Simulation summary

formula & space group & system & observed & theory & remark & result \\
\hline
rhombohedral HfNb3C3Si & R3m & - & - & r2SCAN+SOC & doubtful: it includes the strain energy of another functional's geometry & formation energy per atom -0.70 eV/atom \\
monoclinic RuGe2 & C2/m & - & - & PET-OMat-S (machine-learned potential) & - & mean atomic volume 15.9 A^3/atom \\
tetragonal AgSe & I4/m & uniaxial strain ε = -2.4% along [001] & - & DFT-PBEsol & - & mean atomic volume 23.7 A^3/atom \\
monoclinic Mg6Te5Se & C2/m & uniaxial strain ε = -3.6% along [010] & - & hybrid DFT (HSE06) & - & calculated VBM–CBM gap 0.91 eV \\
rhombohedral Mg2Lu2Pt3 & R-3m & - & - & DFT-PBEsol & - & formation energy per atom -0.95 eV/atom \\
trigonal HfTi2SnS8 & P3m1 & - & - & r2SCAN-L & - & calculated VBM–CBM gap 0.59 eV \\
triclinic C52H32N6 & P-1 & at p = 1.5 GPa & C52H32N6 (P-1): a = 8.654, b = 8.868, c = 14.316 Å (single crystal, 295 K, single-crystal X-ray diffraction, on the paper's own axes) & HSE06+D3 & - & a-axis length 7.949 Å; cell parameter along the b axis 8.393 Å; unit cell dimension c 14.38 Å; calculated density 1.461 g/cc; average distance from each atom to its closest neighbor 1.161 Å; shortest center-to-vertex distance in the C coordination polyhedron 1.076 Å \\
fluorite-type purple plague & - & +2% (111) biaxial strain, out-of-plane dimension fixed & - & hybrid DFT (HSE06) & - & D(E) averaged from about 0.2 eV below to about 0.2 eV above E_F 0.264 states/eV per atom; Fermi velocity averaged over the Fermi surface 12.62 10⁵ m/s \\
monoclinic gallium vanadate & P2/c & at the lattice parameters of GaTaO4 & - & HSE06+BSE & - & ground-state direct-exciton binding energy 0.327 eV; energy of the first bright exciton 2.393 eV \\
tetragonal FePd7 & I4/mmm & - & - & DFT (r2SCAN) & - & D(E) averaged from about 0.2 eV below to about 0.2 eV above E_F 0.716 states/eV per atom; spin polarization near E_F -49.45 %; highest spin moment of any atom 3.666 μ_B \\
MnB4 & Immm & -2.4% biaxial strain in the (100) plane & - & v2-sregTM & - & net magnetization 0.12 μB/atom \\
orthorhombic ordered Ba0.5Sr0.5GaH5 & Imm2 & - & - & DFT (r2SCAN) & - & hole effective mass m_h* harmonically averaged over directions 0.714 m₀ \\
orthorhombic SrCuO2 & Cmcm & uniaxial strain ε = +1% along [010] & SrCuO2 (Cmcm): a = 3.57, b = 16.32, c = 3.91 Å (300 K, on the paper's own axes); unstrained SrCuO2 (Cmcm): density = 5.32 g/cm³ (single crystal, X-ray density) & DFT (r2SCAN) & - & a-axis length 3.376 Å; cell parameter along the b axis 11.41 Å; unit cell dimension c 5.612 Å; calculated density 5.627 g/cc; average distance from each atom to its closest neighbor 2.105 Å; shortest center-to-vertex distance in the O coordination polyhedron 1.936 Å \\
cubic Cr3Ge & Fm-3m & - & - & DFT-PBEsol & - & D(E) averaged from about 0.2 eV below to about 0.2 eV above E_F 0.882 states/eV per atom; Fermi velocity averaged over the Fermi surface 2.323 10⁵ m/s; spin polarization near E_F -31.27 %; highest spin moment of any atom 1.279 μ_B \\
monoclinic C18H10S2 & P21/c & - & - & r2SCAN+D4 & - & formation energy per atom -0.03 eV/atom \\
cubic CsRbNaYCl6 & F-43m & -0.8% (001) biaxial strain & - & DFT (r2SCAN) & - & electron effective mass m* 1.46 m₀ \\
hexagonal Mn3Pb & P63/mmc & at p = 2 GPa & - & DFT (r2SCAN) & - & polycrystalline transverse sound velocity 2.215 km/s; Debye temperature from elastic constants 280.8 K \\
tetragonal NaGaTe2 & P-4m2 & +1% (001) biaxial strain & - & HLE17 & - & strong-absorption edge at α = 10 × 10⁴ cm⁻¹ 2.681 eV; reflectivity R(λ = 589 nm) 21.54 %; index of refraction n for 589 nm light 2.724; k (589 nm) 0.142; index of refraction n for 193 nm light 2.214; k (193 nm) 1.561 \\
tetragonal Au2CuTiTe4 & I-42m & - & - & PET-MAD-S 1.6 (machine-learned potential) & - & formation energy per atom -0.24 eV/atom \\
monoclinic carbon tetrabromide & C2/c & at p = 8 GPa & - & HSE06+D3(BJ) & - & calculated E_g (direct) 3.487 eV; hole effective mass m_h* harmonically averaged over directions 0.833 m₀ \\
cubic MgTaCo2 & Fm-3m & at the lattice parameters of MgTaRu2 & - & HSEsol & doubtful: the cells may be in different spin or electronic states, so their differences needn't come from the stated change & D(E) averaged from about 0.2 eV below to about 0.2 eV above E_F 0.565 states/eV per atom; spin polarization near E_F 3.68 % \\
rhombohedral NbVRu3Pb2 & R3m & at the lattice parameters of NbVRu3Ge2 & - & AM05 & - & D(E) averaged from about 0.2 eV below to about 0.2 eV above E_F 0.125 states/eV per atom \\
orthorhombic Ca2TaO3 & Immm & at p = 8 GPa & - & mBEEF & - & mean atomic volume 11.9 A^3/atom \\
orthorhombic BaAgInGa2 & Imm2 & - & - & SevenNet-l3i5 (machine-learned potential) & - & bulk modulus K 46 GPa \\
orthorhombic carbon diselenide & Cmce & - & - & DFT (LDA) & - & calculated E_g (direct) 1.380 eV \\
Co3Pd8 & C2/m & - & - & SevenNet-l3i5 (machine-learned potential) & without LO-TO splitting & highest-frequency Γ mode without LO–TO splitting 226 1/cm \\
triclinic ordered CuTe0.25Se0.25S1.5 & P1 & - & - & DFT (LDA) & - & electron effective mass m* 0.62 m₀ \\
SrCaAu2In8 & Pmm2 & - & - & DFT-PBEsol & - & formation energy per atom -0.32 eV/atom \\
rhombohedral SbBS & R-3m & - & - & r2SCAN+rVV10 & - & formation energy per atom 0.41 eV/atom \\
monoclinic Ru2Co2Al7 & C2/m & - & - & DFT (r2SCAN) & - & formation energy per atom -0.45 eV/atom \\
trigonal Nb2MoS2Se4 & P3m1 & uniaxial [11-20] strain of +2.4%, laterally clamped & - & rev-vdW-DF2 & - & average distance from each atom to its closest neighbor 2.543 Å; shortest center-to-vertex distance in the S coordination polyhedron 2.452 Å; longest S bond length in the first coordination shell 2.475 Å \\
trigonal Ga6NAs5 & P3m1 & at the lattice parameters of Ga6NP5 & - & DFT (r2SCAN) & - & average distance from each atom to its closest neighbor 2.253 Å; average As-site bond length (4 nearest neighbors) 2.338 Å \\